Computed values

When the (010) face of Ca₂ScBiO₆ (space group P2₁/c) (thickness t = 8.6 Å) is calculated with r²SCAN, the ionisation energy is 6.26 eV.
We ran r2SCAN+SOC on the (11-20) face of AlB₃As₄ (space group R3m) (thickness t = 8.7 Å) and found that its ionisation energy is 5.16 eV.
We ran TASK on the (100) surface of AgCuS (space group Pnma) (15.9 Å film) and found that its ionisation energy is 2.74 eV.
When the (110) face of CsNa₂Bi (space group Fm-3m) (thickness t = 11.5 Å) is calculated with GGA-PBEsol, the ionisation energy is 2.49 eV.
When the (001) face of BaAgSn (space group P2₁3) (thickness t = 7.3 Å) is calculated with HSE (remark: doubtful: this k-mesh is coarse for a metal), the ionisation energy is 2.52 eV.
When the (100) face of BaS₃ (space group Aea2) (thickness t = 6.8 Å) is calculated with GGA-PBEsol, the ionisation energy is 4.50 eV.
We ran r²SCAN on the (010) surface of Sc2InAl2N5 (space group Imm2) (8.8 Å film) and found that its ionisation energy is 4.26 eV.
When the (100) surface of Ag2TeI4 (space group I4/m) (12.0 Å film) is calculated with r2SCAN+rVV10, the ionisation energy is 6.27 eV.
We ran HSEsol on the (110) face of ZrTiO₄ (space group I4₁md) (thickness t = 7.1 Å) and found that its ionisation energy is 8.58 eV.
When the (100) surface of MgZnO2 (space group Pmma) (14.8 Å film) is calculated with HSE, the ionisation energy is 6.06 eV.
When the (11-20) face of CsClF₆ (space group R-3m) (thickness t = 5.7 Å) is calculated with SG4, the ionisation energy is 7.75 eV.
When a sheet of CuAlTe2 (space group Pm) (3 layers) is calculated with TASK, the ionisation energy is 4.55 eV.
We ran LDA on the (010) surface of Ba2CaUO6 (space group P21/c) (6.1 Å film) and found that its ionisation energy is 4.87 eV.
When the (100) face of orthorhombic CaSnO₃ (thickness t = 5.7 Å) is calculated with r²SCAN, the ionisation energy is 5.89 eV. Measurements on CaSnO3 (Pnma) find an ionisation energy of 8.305 eV (film, 12 nm, in situ UPS).
When an isolated sheet of W₂Mo₃S₉Se is calculated with rVV10 (remark: doubtful), the ionisation energy is 5.80 eV.
When the (001) face of La₂WN₄ (space group Fddd) (thickness t = 6.6 Å) is calculated with GGA-PBEsol, the ionisation energy is 4.97 eV.